Computed values

tetragonal Ca2ScVO6 in #87 was studied in PET-MAD-S 1.6+D3(BJ) (machine-learned potential), where its V/N equals 11.3 Å³ per atom.
Within GGA-PBE, hexagonal KCaCO3F in #187 is found to have a V/N of 14.9 Å³ per atom. When KCaCO3F (P-6m2) is measured, the volume is 14.34 Å³/atom (295 K, diffraction).
rhombohedral silver tantalate in #167 was studied in PET-OMat-S (machine-learned potential), where its V/N equals 12.4 Å³ per atom. When AgTaO3 (R3c) is measured, the volume is 12.10 Å³/atom (diffraction).
Within PBE+D3(BJ), triclinic Sb3As5O12 in #1 is found to have a V/N of 16.5 Å³ per atom.
CdZnTe2 in R3m was studied in Stillinger-Weber (force field), where its V/N equals 31.0 Å³ per atom.
Within GGA-PBE, monoclinic GeSi2O6 in #5 is found to have a V/N of 13.7 Å³ per atom.
Within MACE-MPA-0+D3(BJ) (machine-learned potential), orthorhombic ordered InP0.8As0.2 in #44 is found to have a V/N of 26.4 Å³ per atom.
Within PET-OMat-S (machine-learned potential), NaTl-type LiZn is found to have a V/N of 14.6 Å³ per atom. In the lab, LiZn (Fd-3m) shows a volume of 15.14 Å³/atom (diffraction).
Within PET-OMAD-S (machine-learned potential), trigonal SnSi2Ge3 in #156 is found to have a V/N of 23.6 Å³ per atom.
tetragonal AgCuIn4 in #97 was studied in GGA-PBEsol, where its V/N equals 20.3 Å³ per atom.
Within DFT-LDA, AgFeAs in P4/nmm is found to have a V/N of 14.4 Å³ per atom.
Within GGA-PBE, monoclinic GeHf3Sn2N8 in #6 is found to have a V/N of 15.9 Å³ per atom.
orthorhombic SrCaSn in #62 was studied in MACE-MPA-0 (machine-learned potential), where its V/N equals 34.6 Å³ per atom. Experiment gives it a volume of 35.12 Å³/atom (diffraction).
Within GGA-PBEsol, beta-antimony tetroxide is found to have a V/N of 12.9 Å³ per atom. In the lab, it shows a volume of 12.66 Å³/atom (diffraction).
Within SevenNet-l3i5 (machine-learned potential), cubic CrFeNi4S8 in #216 is found to have a V/N of 15.3 Å³ per atom.
Heusler FeCo2In in #225 was studied in GGA-PBEsol, where its V/N equals 12.7 Å³ per atom. Measurements on FeCo2In (Fm-3m) find a volume of 11.67 Å³/atom (diffraction).